crystal & symmetry & case & theory & remark & result & expt. \\
\hline
Ba$_2$F$_2$BrI & P4mm & S$_{\mathrm{Br}}$ center, 1 out of 4 & r2SCAN meta-GGA & doubtful: two programs disagree under PBEsol & maximum atom-resolved spin moment 0.847 μ_B & - \\
Cd$_7$SnS$_2$Se$_6$ & Cm & V$_{\mathrm{Se}}$ (q = 0) center (site 6 of 6), supercell of 32 atoms & r2SCAN meta-GGA & - & calculated E$_{LUMO}$ − E$_{HOMO}$ 0.000 eV & - \\
Rb$_2$MnHgCl$_6$ & R$\bar{3}$ & V$_{\mathrm{Rb}}$ (q = 0) center, supercell of 30 atoms & TASK & not the ground state & total spin moment per cell 13.99 μ_B; maximum atom-resolved spin moment 4.503 μ_B & - \\
SrRu2IrGa4 & R-3m & neutral Sr interstitial, 32-atom cell, from the pure elements & DFT (PBEsol) & - & E$_f$ 3.38 eV & - \\
paolovite (Pd$_2$Sn) & - & - & DFT (PBEsol) & - & length of lattice vector a 5.615 Å; b 4.333 Å; c-axis length 8.110 Å; crystal density 11.16 g/cc; nearest-neighbor distance averaged over all atoms 2.680 Å; average distance between Sn and its 10 nearest neighbours 2.775 Å & a = 5.65, b = 4.31, c = 8.12 Å (on the paper's own axes), density 11.08 g/cm³ (paolovite, calculated from cell, X-ray) \\
PtAuBi$_2$ & R$\bar{3}$m & (11$\bar{2}$0) surface, 8.0-Å-thick slab & WC & doubtful: it includes the strain energy of another functional's geometry & γ$_{surf}$ 0.75 J/m^2 & - \\
La2Ag3Cu2 & C2/m & Au substituting for Ag (11-fold site), 1 in 12 & HSE06 hybrid DFT & - & ΔE$_{sub}$ -0.77 eV & - \\
ScZrRuIr & F-43m & (110) surface, 4.5 Å film & optB88-vdW & doubtful & work function Φ 4.19 eV & - \\
montroydite (HgO) & - & As$_{\mathrm{Hg}}$ center, 1 out of 16 & optB88-vdW & doubtful: it includes the strain energy of another functional's geometry & ΔE$_{sub}$ -0.99 eV & - \\
TaCo3 & P63/mmc & (0001) surface, 10.3 Å film & HSE03 & - & net spin moment 0.67 μB per atom & - \\
HfSnO$_4$ & Pmn2$_1$ & N$_{\mathrm{O}}$ center (next to 2 Hf and 1 Sn), 12.5% N-doped & DFT-LDA & - & total spin moment per cell 1 μ_B; maximum atom-resolved spin moment 0.635 μ_B & - \\
CrPd$_8$ & I4/mmm & - & PET-OMat-S (machine-learned potential) & not the ground state & elastic modulus C$_{44}$ 81.69 GPa; Poisson's ratio from the Hill-averaged bulk and shear moduli 0.338; longitudinal sound speed in the polycrystalline material 4.519 km s⁻¹; transverse sound velocity v$_t$ of the polycrystalline aggregate 2.236 km s⁻¹; Debye temperature from elastic constants 304.4 K & - \\
Ba$_3$NiSb$_2$O$_9$ & P$\bar{3}$m1 & V$_{\mathrm{O}}$ (q = 0) center (next to 1 Ni and 1 Sb), 30-atom cell, μ$_i$ = μ$_i$(pure element) & DFT (PBEsol) & - & E$_f$ 2.73 eV & - \\
β-BiNbO$_4$ & - & Ce$_{\mathrm{Nb}}$ center (site 2 of 2), 1 out of 4 & DFT (PBEsol) & - & ΔE$_{sub}$ 0.69 eV & - \\
CuIn$_4$AlO$_8$ & F$\bar{4}$3m & - & r²SCAN+D3(BJ)-ATM & - & density of electronic states g(E) within roughly 0.4 eV on either side of the Fermi level 0.386 states/eV per atom; spin polarization ratio near the Fermi energy -37.62 %; maximum atom-resolved spin moment 0.177 μ_B & - \\
Ba$_2$VN$_3$ & Cmce & As$_{\mathrm{N}}$ center (site 2 of 3), 1 out of 12 & DFT (PBEsol) & - & ΔE$_{sub}$ 1.17 eV & - \\
Cu2HgGeS3Se & Cm & (010) surface, 3.9 Å film & HSE06 hybrid DFT & - & calculated bandgap 2.31 eV & - \\
Fe$_2$SN$_3$ & Pm & - & MACE-MPA-0 (machine-learned potential) & doubtful: it relaxed to a cell whose proportions differ from the given one's by over 8% & transverse sound velocity v$_t$ of the polycrystalline aggregate 3.161 km s⁻¹; Debye temperature from elastic constants 495.3 K & - \\
KCu$_2$BiCl$_6$ & R$\bar{3}$ & V$_{\mathrm{Bi}}$ (q = 0) center, supercell of 40 atoms & DFT (PBEsol) & - & total spin moment per cell 3 μ_B; maximum atom-resolved spin moment 0.309 μ_B & - \\
Sc$_4$CP$_2$ & Pbam & (010) surface, 5.2-Å-thick slab & r²SCAN+D3(BJ) & - & work function Φ 3.00 eV & - \\
Cu2CdSiS4 & Pmn21 & Te substituting for S (site 2 of 3), 1 in 16 & optB86b-vdW & - & calculated largest eigenvalue gap in the neighborhood of the Fermi level 0.816 eV; calculated E$_{LUMO}$ − E$_{HOMO}$ 0.816 eV & undoped Cu2CdSiS4 (orthorhombic, Pmn21): band gap 2.45 eV \\
Ti5V3C2N2 & Cm & (010) surface, 10.2 Å film & DFT (PBEsol) & - & net spin moment 0.11 μB per atom & - \\
La$_5$Pb$_3$Se & P6$_3$/mcm & Xe$_{\mathrm{i}}$ (q = 0) center, supercell of 36 atoms & HSE12 & - & density of electronic states g(E) within roughly 0.4 eV on either side of the Fermi level 0.501 states/eV per atom & - \\
FeCoNi & Pnma & (001) surface, 11.2-Å-thick slab & PET-OMat-S (machine-learned potential) & - & γ$_{surf}$ 2.40 J/m^2 & - \\